First-principles data

Ca2Sr2Sb2Te (I4/mmm)
functional: r2SCAN+rVV10
volume: 39 Å³ per atom

Al2CoGe2 (C2/m)
functional: DFT (PBEsol)
volume: 15 Å³ per atom

Co3FeSi2 (C2/m)
functional: hybrid DFT (HSE06)
remark: doubtful
volume: 11 Å³ per atom

CrCoPt2 (P4/mmm), +3% biaxial strain in the (001) plane
functional: HSE12s
remark: doubtful: it relaxed to a cell whose proportions differ from the given one's by over 8%
volume: 15 Å³ per atom
experimental value: unstrained CrCoPt2 (P4/mmm): volume 13.66 Å³/atom (diffraction)

Ga7NAs6 (R3m)
functional: PET-OMat-S (machine-learned potential)
volume: 22 Å³ per atom

GaGeP (P3m1)
functional: PET-OMat-S (machine-learned potential)
volume: 22 Å³ per atom

Sn2GePb (P-6m2), (10-10)-plane biaxial strain: -1.6%
functional: SevenNet-0 (machine-learned potential)
volume: 35 Å³ per atom

B2Al2AsSb3 (Fmm2)
functional: DFT (PBEsol)
volume: 22 Å³ per atom

Nb3TiB2Sn2 (P3m1)
functional: PET-OMAD-S (machine-learned potential)
volume: 16 Å³ per atom

TaNb6 (I4/mmm)
functional: mBEEF
volume: 17 Å³ per atom

BiLi2RbCs3As (P3m1)
functional: DFT (PBEsol)
volume: 41 Å³ per atom

Ti3In5 (Cmmm)
functional: DFT (r2SCAN)
volume: 20 Å³ per atom

SnTi3 (Pm-3m), (001)-plane biaxial strain: +0.8%
functional: SevenNet-0 (machine-learned potential)
volume: 18 Å³ per atom

InAl4N2As3 (I-4m2)
functional: SevenNet-0 (machine-learned potential)
remark: doubtful: it relaxed to a cell whose proportions differ from the given one's by over 8%
volume: 18 Å³ per atom

NiAs-type aluminum arsenide (P63/mmc), (0001)-plane biaxial strain: -2%
functional: AM05
volume: 18 Å³ per atom
experimental value: unstrained AlAs (F-43m): volume 22.67 Å³/atom (diffraction)

GaIn5Sb5As (P3m1)
functional: DFT (PBEsol)
volume: 33 Å³ per atom